At the DFT (r2SCAN) level, a neutral scandium self-interstitial in Ga₃AuSc₂ [P3m1] (36-atom cell) shows a largest displacement of a host atom of 0.578 Å.
At the DFT-PBEsol level, barium chromate [I4₁/amd] shows an elastic tensor component C11 of 97.01 GPa, an elastic tensor component C12 of 13.18 GPa, an elastic tensor component C13 of 35.03 GPa, an elastic tensor component C33 of 166.7 GPa and an elastic tensor component C44 of 16.35 GPa.
According to DFT-PBEsol, a (001) slab of Co₅Se₈ [F4̄3m] (4.8 Å film) has a density of electronic states g(E) within roughly 0.2 eV on either side of the Fermi level of 0.611 states/eV per atom.
At the DFT-PBEsol level, a neutral Y interstitial in Y4SbAsSe2 [P2/m] (32-atom cell) shows a density of electronic states g(E) within roughly 0.4 eV on either side of the Fermi level of 0.419 states/eV per atom.
At the PBEsol+DMFT level, CoY₂S₂Te₂O₁₄ [P1̄] shows a largest long-lived d-shell local moment in the paramagnetic state of 2.862 Bohr magnetons and a highest instantaneous on-site magnetic moment of the d electrons of 2.888 Bohr magnetons.
According to DFT-PBEsol, a neutral arsenic-site vacancy (site 4 of 5) in Al₃GaInAs₅ [Cm] (30-atom cell, from the pure elements) has a ΔEf of 3.40 eV.
At the DFT (r2SCAN) level, PbIn₅Cu₄Ti₆ [Amm2] (remark: doubtful: the cell and its end members may not have kept one structure) shows an enthalpy of mixing ΔH_mix from the P6̄2m end members Ti₃Cu₂In₃ and Ti₃Cu₂Pb₃ of -5.537 meV atom⁻¹.
According to hybrid DFT (HSE06), an isolated sheet of Zr₂Hf₃S₈Te₂ has a theoretical largest energy gap near the Fermi level of 0.641 eV and a theoretical E_gap (HOMO-LUMO) of 0.641 eV.
According to hybrid DFT (HSE06), Ge substituting for P in LaCrP2O8 [P-3] (1 in 6) has a theoretical E_gap (HOMO-LUMO) of 2.056 eV, a net magnetic moment of the simulation cell (spin only) of 8 Bohr magnetons and a maximum local spin moment of 2.568 Bohr magnetons.
At the MACE-MPA-0 (machine-learned potential) level, GeO2 [C2/m] shows a volume per atom of 10.3 Å3/atom. Experiment gives GeO2 (P42/mnm) a volume of 9.23 Å³/atom (diffraction).
At the PBEsol+DMFT level, a neutral Ti-on-Zr antisite (site 2 of 2) in HfZr2Ti2N5 [I4mm] (50-atom cell) shows a largest long-lived d-shell local moment in the paramagnetic state of 0.166 Bohr magnetons and a highest instantaneous on-site magnetic moment of the d electrons of 1.461 Bohr magnetons.
At the r2SCAN+SOC level, Al₃Au₄ [I4/mmm] shows a density of electronic states g(E) within roughly 0.2 eV on either side of the Fermi level of 0.123 states/eV per atom.
According to HISS, a (101̄1) slab of corundum-type vanadium sesquioxide [R3̄c] (6.0 Å film) has an electron affinity of 3.99 eV.
At the DFT (r2SCAN) level, Al₂Cu₄AgNi [R3m] shows a density of electronic states g(E) within roughly 0.4 eV on either side of the Fermi level of 0.287 states/eV per atom.
According to hybrid DFT (HSE06), O substituting for N (5-fold site) in K2BC3N3 [Fdd2] (1 in 12) has a cell parameter a of 10.75 Å, a lattice parameter b of 13.54 Å, a c lattice constant of 9.004 Å, an average distance from the dopant site to its nearest neighbor of 1.237 Å and a ΔV/V (per-atom volumes) of -0.606 %.
According to BEEF-vdW, a (110) slab of RuTa₂ [P4/mmm] (9.0 Å film) has a theoretical energy band gap of 0.00 eV.